Calculated properties

Fe2Co5 [C2/m], dilute Li solute; DFT (r2SCAN); Li solution energy E_sol 0.41 eV; ΔH_sol(Li) at saturation 0.41 eV; change in supercell volume due to one Li atom -1.2 Å³
chalcopyrite ZnSiSb2; r2SCAN+rVV10 (remark: with most of the surface rearranged); elongation of the equilibrium crystal shape 1.01; Wulff shape flatness 1; area fraction of the dominant facet family in the Wulff shape 48 %; weighted surface energy of the Wulff shape 0.734 J m⁻²; formation energy of a 5 nm nanoparticle 0.155 eV atom⁻¹; sphericity Ψ of the equilibrium particle shape 0.95
Cu2InGaS4 [I-42m]; hybrid DFT (HSE06); calculated min. direct gap 1.45 eV; calculated energy gap including spin-orbit interaction 1.44 eV; volumetric mass density 4.53 g/cc; energy above the lowest-energy combination of other phases 4 meV per atom
pyroxene-type BiGaO3; DFT (r2SCAN); magnetization M 0.00 Bohr magnetons per atom
Ge3SiO8 [P3221], interstitial Li; the study of a defect (r2SCAN, against HSE06's band edges, with one trapped carrier's self-interaction removed); formation energy of the defect with the Fermi level at mid-gap, under growth conditions that favour it -0.69 eV; mid-gap formation enthalpy ΔHf of the Li interstitial (Δμ_Li = 0 relative to the element) -3.01 eV
(11-22) BiCo2O6 surface [P-31m]; RPBE (remark: relaxed again to a volume 10% larger than its try's); DFT-RPBE adsorption energy E_ads of H -1.74 eV; OOH adsorption energy (RPBE) 4.494 eV; RPBE ΔΔE_ads (H − OOH) -6.23 eV
Li3Cr2VO6 [C2/m], ion: H, by: interstitial, directions: 1; a search for hops corrected in HSE06 (with a learned potential, which alone relaxed some or all structures) (remark: here with no correction for the supercell's size); Em (H_i, lowest-barrier path, HSE06) 0.563 eV
BaPd2PbAs [I4/mmm]; DFT (r2SCAN); ΔHf -0.74 eV atom⁻¹
(20-1) ZnHf6N3 surface [P2_1/m]; DFT (r2SCAN); E_surf 1.67 J m⁻²
KBaVO4 [Pnma]; DD-r2SCANH with spin-orbit coupling; calculated band gap 7.27 eV
Ba2MgB6O12 [R-3]; DFT (r2SCAN); mean atomic volume 11.4 A^3/atom; vs expt.: volume = 11.57 Å³/atom (293 K, diffraction)
Hf5Zn3 [P4/mmm]; r2SCAN+rVV10; mean atomic volume 18.8 A^3/atom
BeSe [P6_3/mmc]; hybrid DFT (HSE06); calculated band gap 1.07 eV; vs expt.: BeSe (F-43m): band gap = 4.2 eV
CaHfIr2 [P4/mmm]; DFT-PBEsol; incompressibility 136 GPa
(100) CsGdHgTe3 surface [Cmcm], against: InP; r2SCAN+rVV10 (remark: a learned potential puts a cut that couldn't be used 0.06 J/m² lower); ionization energy (IE) calculated with a semilocal XC functional 3.76 eV; electron affinity (semilocal DFT) 2.42 eV
PtGeSe [Pca2_1]; r2SCAN+rVV10; calculated min. direct gap 1.24 eV
chalcopyrite BeSnP2; DD-r2SCANH with spin-orbit coupling; calculated band gap 1.66 eV
(111) ScB4 surface [P4/mbm]; r2SCAN+rVV10; workfunction 3.78 eV
Ge2V2O7 [C2/c]; r2SCAN+U; volumetric mass density 4.26 g/cc; energy above the lowest-energy combination of other phases 58 meV per atom
Sc2CoAgSn2 [P3m1], (01-12) surface; r2SCAN+rVV10; E_surf 1.36 J m⁻²
(011) Sn3GeO8 surface [Immm]; DFT (r2SCAN); E_surf 1.35 J m⁻²
alpha-MoCl5; r2SCAN+U+rVV10; ΔHf -0.90 eV atom⁻¹; vs expt.: formation enthalpy = -526.9 kJ/mol, or -0.9102 eV/atom (298 K)
Sc4ZrO [R-3m]; DFT (r2SCAN); largest site-resolved magnetic moment 0.24 μB; spontaneous magnetization 0.00 T; absolute spin polarisation at the Fermi level 0.00 %; energy gain of the FM state over the most stable alternative spin configuration -10 meV per magnetic atom
CuCdAlTe3 [Cm]; hybrid DFT (HSE06); mean atomic volume 30.0 A^3/atom
(211) Nd2Zr2O7 surface [Fd-3m]; band alignment in G0W0 (on r2SCAN's bands) (remark: a learned potential puts a cut that couldn't be used 0.43 J/m² lower; 4f levels left out); G0W0 ionization potential 7.01 eV; EA (G0W0, most stable surface) 1.43 eV
(0001) Mg4Ti2C surface [P-3m1]; DFT (r2SCAN); E_surf 0.79 J m⁻²
Zn3BeS4 [R3m], interstitial Ag; r2SCAN, against HSE06's band edges; donor transition level below the conduction band minimum 0.81 eV; deepest defect transition level, from the nearer of the VBM and CBM 0.81 eV
(210) Fe13Ir3 surface [P4/mmm]; DFT (r2SCAN); E_surf 2.66 J m⁻²
(021) CrB-type HfAl surface [Cmcm]; DFT-PBEsol; workfunction 4.45 eV
(112) α-Pt2Si surface; RPBE; workfunction 5.05 eV; vs expt.: Pt2Si (I4/mmm): work function = 5.17 eV (photoemission in ultrahigh vacuum)
ZnBeSi2N4 [I-4]; DD-r2SCANH with spin-orbit coupling; offset of the lowest direct gap above the band gap computed with DD-r²SCANH 0.17 eV
Cu2HgIn2S5 [Cm], Ru dopant on a Hg site; r2SCAN, against HSE06's band edges; donor transition level below the conduction band minimum 0.08 eV; deepest defect transition level, from the nearer of the VBM and CBM 0.31 eV; defect-related photoluminescence (PL) peak energy 0.28 eV; classical barrier for nonradiative carrier capture 0.13 eV